First-principles data

Cd4SiGeSe8 in Amm2 was studied in r²SCAN, where its electron band mass equals 0.20 m_0.
Within EAM (force field), TaWAl6 in Cmmm is found to have a mixing energy relative to TaAl3 and WAl3 in the I4/mmm structure of 2.457 meV/atom.
The (100) surface of SrB2C2 in P4/mbm (10.8 Å film) was studied in HSEsol+SOC, where its computed direct gap Eg,dir equals 1.605 eV.
Within HSE06, the V(Al)^0 defect in Hf3Au2Al in Fd-3m (supercell size: 24 atoms, reference: pure elements) (remark: doubtful: it includes the strain energy of another functional's geometry) is found to have an E_form of 2.4 eV.
Within r²SCAN, Re3Cl8F in C2/m (middle dopant–dopant configuration) (remark: doubtful: the cell may not be fully relaxed) is found to have a computed max. energy gap near EF of 0.984 eV and a computed energy of the lowest unoccupied state relative to the highest occupied state of 0.828 eV.
WMo2Si6 in Fmmm was studied in TASK, where its DOS near EF (about ±0.2 eV) equals 0.059 states/eV per atom.
Within DSH, copper metasilicate in Pmma (remark: not the ground state; doubtful) is found to have a computed max. energy gap near EF of 6.437 eV. Measurements on CuSiO3 (dehydrated dioptase, R-3) find a band gap of 3.52 eV (powder, 300 K, UV-VIS reflectance).
Within HISS, a (11-20)-oriented surface of WCuAl in P3_112 (8.8-Å-thick slab) is found to have a DOS near EF (about ±0.2 eV) of 0.443 states/eV per atom.